Calculated properties

In experiments on C10F8 (P21/c) at ambient pressure, the volume is 11.76 Å³/atom (100 K, diffraction). At the r2SCAN+D4 level, C10F8 in P21/c (at 1.5 GPa) shows an atomic volume of 10.9 Å³/atom.

At the GFN1-xTB (tight binding) level, Ge<sub>3</sub>Si<sub>2</sub>C in P3m1 (biaxial ε<sub>∥</sub> = +2%, (10-10) plane) shows an atomic volume of 20.2 Å³/atom.

At the r2SCAN+D3(BJ) level, TiTaS<sub>2</sub>Te<sub>2</sub> in P3m1 shows an atomic volume of 23.0 Å³/atom.

At the r2SCAN+rVV10 level, C2H6Zn in P21/c (at 6 GPa) shows an atomic volume of 7.1 Å³/atom.

According to GGA-PBEsol, YHfNO<sub>2</sub> in I2<sub>1</sub>2<sub>1</sub>2<sub>1</sub> has an atomic volume of 12.8 Å³/atom.

According to GGA-PBEsol, Ba<sub>5</sub>Mn<sub>5</sub>O<sub>13</sub> in P4/m has an atomic volume of 13.3 Å³/atom.

As measured, GaCl3 (C2/m) at ambient pressure has a volume of 29.31 Å³/atom (diffraction). According to rev-vdW-DF2, GaCl3 in P-1 (at 2 GPa) has an atomic volume of 23.5 Å³/atom.

According to GGA-PBEsol, Cs<sub>2</sub>InF<sub>5</sub> in P4/mmm (biaxial ε<sub>∥</sub> = -0.75%, (001) plane) has an atomic volume of 22.8 Å³/atom.

According to GGA-PBEsol, Hf<sub>2</sub>Mn in C2/m has an atomic volume of 17.6 Å³/atom.

According to PET-OMat-S (machine-learned potential), NbWPtCu in Pmm2 has an atomic volume of 15.4 Å³/atom.

According to GGA-PBEsol, SiGe in P63mc has an atomic volume of 21.2 Å³/atom.

According to GGA-PBEsol, ordered Ba<sub>1.5</sub>Ca<sub>0.5</sub>CoO<sub>4</sub> in P-3m1 (remark: not the ground state) has an atomic volume of 15.8 Å³/atom.

At the Stillinger-Weber (force field) level, Cd<sub>5</sub>Zn<sub>2</sub>S<sub>6</sub>Se in R3m (uniaxial strain ε = -1% along [0001]) shows an atomic volume of 23.6 Å³/atom.

According to DFT-LDA, NaHgPbSb in F-43m has an atomic volume of 26.1 Å³/atom.

According to r2SCAN meta-GGA, MnZrO<sub>3</sub> in R3c (biaxial ε<sub>∥</sub> = +0.75%, (0001) plane) has an atomic volume of 12.2 Å³/atom.

At the GGA-PBEsol level, Rb<sub>2</sub>GeBr<sub>3</sub>Cl<sub>2</sub>I in P1 shows an atomic volume of 31.5 Å³/atom.

According to EAM (force field), NiAu in Pm-3m has an atomic volume of 13.9 Å³/atom.

According to PET-OMAD-S (machine-learned potential), CaIn<sub>2</sub>GeCl<sub>6</sub> in R3 has an atomic volume of 28.3 Å³/atom.

According to EAM (force field), Cu2Ag in P63/mmc has an atomic volume of 14.1 Å³/atom.

In the lab, unstrained Fe2O3 (R-3c) shows a volume of 10.04 Å³/atom (diffraction). At the MACE-MPA-0 (machine-learned potential) level, CaIrO3-type ferric oxide (biaxial ε<sub>∥</sub> = -2.4%, (001) plane) shows an atomic volume of 9.9 Å³/atom.

In the lab, KYbS2 (R-3m) shows a volume of 24.70 Å³/atom (301 K, diffraction). According to MS2, KYbS<sub>2</sub> in P6<sub>3</sub>/mmc has an atomic volume of 24.7 Å³/atom.

At the r2SCAN+rVV10 level, MnN<sub>2</sub>Se<sub>2</sub> in P-3m1 (biaxial ε<sub>∥</sub> = +1.5%, (0001) plane) shows an atomic volume of 21.9 Å³/atom.

At the GGA-PBEsol level, In2MgSSeTe2 in No. 8 shows an atomic volume of 30.5 Å³/atom.

At the r2SCAN+rVV10 level, SbB<sub>3</sub>N<sub>4</sub> in Cm shows an atomic volume of 11.7 Å³/atom.

In the lab, unstrained Mn2B (I4/mcm) shows a volume of 9.29 Å³/atom (diffraction). According to MACE-MPA-0 (machine-learned potential), dimanganese boride in I4/mcm (biaxial ε<sub>∥</sub> = -1.5%, (001) plane) has an atomic volume of 8.7 Å³/atom.

At the r2SCAN meta-GGA level, In<sub>2</sub>BSbAs<sub>2</sub> in Imm2 (uniaxial strain ε = -1% along [100]) shows an atomic volume of 24.8 Å³/atom.

According to GGA-PBEsol, BaSF6 in C2 has an atomic volume of 15.8 Å³/atom.

Experimentally, C7H5IO2 (P21) has a volume of 11.98 Å³/atom (153 K, diffraction). According to HSE06+D3(BJ), C<sub>7</sub>H<sub>5</sub>IO<sub>2</sub> in P2<sub>1</sub> has an atomic volume of 11.7 Å³/atom.

According to r2SCAN+rVV10, SiBi4Te7 in P-3m1 (at 8 GPa) has an atomic volume of 28.6 Å³/atom.

When KErS2 (R-3m) is measured, the volume is 25.17 Å³/atom (296 K, diffraction). According to HSE03, KErS<sub>2</sub> in P6<sub>3</sub>/mmc has an atomic volume of 25.6 Å³/atom.

According to GGA-PBEsol, Ag<sub>5</sub>SbSe<sub>4</sub> in C2/m has an atomic volume of 21.3 Å³/atom.

Experimentally, C16H30Si2 (P-1) at ambient pressure has a volume of 9.78 Å³/atom (178 K, diffraction). At the rVV10 level, C<sub>16</sub>H<sub>30</sub>Si<sub>2</sub> in P-1 (pressurized to 1 GPa) shows an atomic volume of 8.3 Å³/atom.